First-principles data

| Compound | Space group | Functional | Calculated Eg^dir [eV] | measured |
|---|---|---|---|---|
| glaserite-type K₃Na(SeO₄)₂ | P-3m1, #164 | hybrid DFT (HSE06) | 5.96 | - |
| ZnGeP₂S₆ | P-31c, #163 | DFT (r2SCAN) | 2.38 | - |
| NbRhSn half-Heusler | - | r²SCAN+rVV10 | 1.17 | - |
| CsCl-type TlBr | Pm-3m | hybrid DFT (HSE06) | 2.46 | smallest direct gap = 3.05 eV (optical) |
| ThTeI₂ | C2/m, #12 | hybrid DFT (HSE06) | 1.83 | - |
| rock-salt SrO | Fm-3m | DFT (r2SCAN) | 3.88 | smallest direct gap = 5.79 eV (NaCl type, single crystal, 2 K, direct gap at X point) |
| SrCrO4 | I41/a | hybrid DFT (HSE06) | 3.92 | - |
| Na2LiAlH6 | Fm-3m | DFT (r2SCAN) | 3.51 | - |
| Mg₃AlP₃ | P2₁/c, #14 | hybrid DFT (HSE06) | 2.78 | - |
| Tl3InCl4 | Im-3m | hybrid DFT (HSE06) | 1.91 | - |
| InGeSbO₆ | P312, #149 | hybrid DFT (HSE06) | 3.66 | - |
| K₃Ag₃Bi₂ | R-3m, #166 | hybrid DFT (HSE06) | 1.49 | - |
| TlScF₆ | R-3, #148 | hybrid DFT (HSE06) | 6.23 | - |
| Li₃CaH₅ | Cmcm, #63 | DFT-PBE | 3.53 | - |
| PbP2O7 | P21 | hybrid DFT (HSE06) | 3.79 | - |
| marcasite-type FeSe₂ | - | hybrid DFT (HSE06) | 2.18 | - |